{"compound": "PtMoS4", "space_group": "Imma", "method": "PET-MAD-S 1.6 (machine-learned potential)", "heat of formation [eV atom⁻¹]": -0.51}
{"compound": "trigonal In2NP", "space_group": "P3m1, No. 156", "method": "MACE-MPA-0 (machine-learned potential)", "cell volume per atom [Å3/atom]": 20.6}
{"compound": "tetragonal thorium disilicide", "space_group": "I4_1/amd, No. 141", "lab value": "volume = 20.35 Å³/atom (diffraction)", "method": "r²SCAN", "cell volume per atom [Å3/atom]": 20.5}
{"compound": "Fe3CoNi8", "space_group": "P2/m", "system": "+2.25% uniaxial strain along [001]", "method": "GGA-PBE", "net magnetization [Bohr magnetons per atom]": 1.27}
{"compound": "monoclinic Ge6TeSe5", "space_group": "Cm, No. 8", "system": "under uniaxial strain of -1.2% in the [001] direction", "method": "GGA-PBEsol", "longest Te–X distance (X = first-shell neighbor) [angstrom]": 2.992, "mean transverse strain ε_trans [%]": 0.389}
{"compound": "4H-zinc(II) sulfide", "system": "ε_biax = +1.5% in the (0001) plane, all other strains zero", "lab value": "unstrained ZnS (phase not stated): electron mass = 0.27 m_e (300 K, zincblende and wurtzite not distinguished)", "method": "GGA-PBE", "m_e* [m0]": 0.17}
{"compound": "monoclinic palladium diphosphide", "space_group": "C2/c, No. 15", "system": "+1.5% (001) biaxial strain", "method": "GGA-PBEsol", "cell volume per atom [Å3/atom]": 16.6}
{"compound": "monoclinic Y2Mn2AlB2", "space_group": "C2/c, No. 15", "method": "GGA-PBE", "cell volume per atom [Å3/atom]": 14.7}
{"compound": "cubic barium silicide", "space_group": "P4_132, No. 213", "system": "at the lattice parameters of SrSi2", "lab value": "unstrained BaSi2 (orthorhombic BaSi2 type, Pnma): band gap = 1.3 eV (300 K, indirect)", "method": "GGA-PBE", "calculated bandgap [eV]": 0.00}
{"compound": "HfSnSe4", "space_group": "P-3m1", "system": "+0.8% biaxial strain in the (0001) plane", "method": "optB88-vdW", "remark": "doubtful: the gap is so narrow that the bands may be inverted", "hole effective mass m_h* harmonically averaged over directions [m0]": 0.460}
{"compound": "B11 TiAg", "space_group": "P4/nmm", "system": "+1.5% uniaxial strain along [100]", "lab value": "unstrained TiAg (γCuTi type (B11), P4/nmm): a = 2.9, c = 8.15 Å (converted to the accepted unit cell)", "method": "GGA-PBEsol", "lattice parameter c [angstrom]": 7.955, "crystal density [g/cm³]": 7.753, "⟨d_NN⟩ [angstrom]": 2.822, "minimum distance from Ti to its nearest neighbors [angstrom]": 2.768, "longest Ti–X distance (X = first-shell neighbor) [angstrom]": 2.916, "mean transverse strain ε_trans [%]": -0.433}
{"compound": "TaZrC", "space_group": "P3m1", "method": "MACE-MPA-0 (machine-learned potential)", "stiffness matrix element C44 [GPa]": 21.30, "polycrystalline Poisson's ratio ν (Hill average)": 0.360, "longitudinal sound velocity v_l (polycrystalline) [km/s]": 4.633, "polycrystalline shear wave velocity [km/s]": 2.167, "Debye temperature from elastic wave velocities [K]": 293.8}
{"compound": "zinc-blende GaP", "space_group": "F-43m", "system": "-2% uniaxial strain along [110]", "lab value": "unstrained GaP (zincblende, F-43m): highest zone-centre phonon = 365 cm⁻¹ (quoted experimental phonon frequency)", "method": "r²SCAN", "remark": "without LO-TO splitting", "maximum zone-center phonon frequency (no LO-TO splitting) [cm^-1]": 370}
{"compound": "orthorhombic Ga2PAs", "space_group": "Pmn2_1, No. 31", "lab value": "Ga2PAs (alloy, F-43m): band gap = 2.0 eV (300 K)", "method": "PBE0", "calculated bandgap [eV]": 2.62}
{"compound": "GeHfO3", "space_group": "Pm-3m", "system": "at 3 GPa", "method": "GGA-PBEsol", "lowest zone-center optical phonon frequency (negative if imaginary) [cm^-1]": -238.4, "average high-frequency dielectric constant": 8.220, "mean long-wavelength refractive index": 2.867, "signed birefringence (n_ε − n_ω)": 0.000}
{"compound": "cubic Li2CuSb", "space_group": "F-43m, No. 216", "system": "+2% (001) biaxial strain", "method": "GW (G0W0 from LDA)", "calculated smallest direct gap [eV]": 1.367}
{"compound": "rhombohedral CdRuPBi", "space_group": "R3m, No. 160", "method": "LDA", "remark": "doubtful: it includes the strain energy of another functional's geometry", "heat of formation [eV atom⁻¹]": 0.10}
{"compound": "orthorhombic tin(II) oxide", "space_group": "Pmn2_1, No. 31", "system": "[001]–[100] shear strain: +1.5%", "lab value": "unstrained SnO (P4/nmm): smallest direct gap = 2.5 eV", "method": "HSE06@PBE", "calculated smallest direct gap [eV]": 2.555}
{"compound": "orthorhombic WMoN2", "space_group": "Pmm2, No. 25", "method": "r²SCAN", "longest N–X distance (X = first-shell neighbor) [angstrom]": 2.234}
{"compound": "rhombohedral CoNi3", "space_group": "R-3m, No. 166", "system": "ε = -1.5% along [0001], all other strain components zero", "lab value": "unstrained CoNi3 (Fm-3m): ordered moment = 1.9 μB (for Co, neutron diffraction)", "method": "WC", "DOS within ~0.2 eV of E_F [states/eV per atom]": 1.207, "Fermi-surface average of v_F [10⁵ m/s]": 2.968, "spin polarisation in the vicinity of the Fermi level [%]": -72.81, "largest single-site spin moment (m_max) [Bohr magnetons]": 1.657}
{"compound": "orthorhombic BaPd2SbBi", "space_group": "Pmm2, No. 25", "system": "-1.2% (001) biaxial strain", "method": "GGA-PBE", "DOS within ~0.2 eV of E_F [states/eV per atom]": 0.558, "total energy per atom referenced to zero strain [meV/atom]": 1.725, "mean in-plane normal stress in the tension-positive convention [GPa]": -0.972}
{"compound": "NbZr2O6", "space_group": "P-3m1", "method": "rSCAN", "heat of formation [eV atom⁻¹]": -3.36}
{"compound": "orthorhombic ZrTiNbN3", "space_group": "Imm2, No. 44", "system": "-0.8% (001) biaxial strain", "method": "GGA-PBEsol", "DOS within ~0.2 eV of E_F [states/eV per atom]": 0.394}
{"compound": "Ba3SnO4", "system": "2D sheet, -1% uniaxial strain along the shortest lattice vector", "method": "GGA-PBEsol", "remark": "doubtful", "a [angstrom]": 4.631}